Calculated properties

We ran HSE on the (001) surface plane of bcc tantalum (8.2 Å slab) and found that its calculated VBM–CBM gap is 0.00 eV. Experiment gives bulk Ta (Im-3m) a band gap of 0 eV (a metal, no gap). When FrNa2LiCu2P2 (C2/m, No. 12) is calculated with sX-LDA, the calculated VBM–CBM gap is 1.20 eV. We ran r2SCAN+rVV10 on the (110) surface of Sr3PbTe4 (P4/mmm) (16.4 Å film) and found that its calculated VBM–CBM gap is 1.73 eV. When the (110) surface of PtPdTe4 (C2/m) (7.9 Å film) is calculated with HSE, the calculated VBM–CBM gap is 0.00 eV.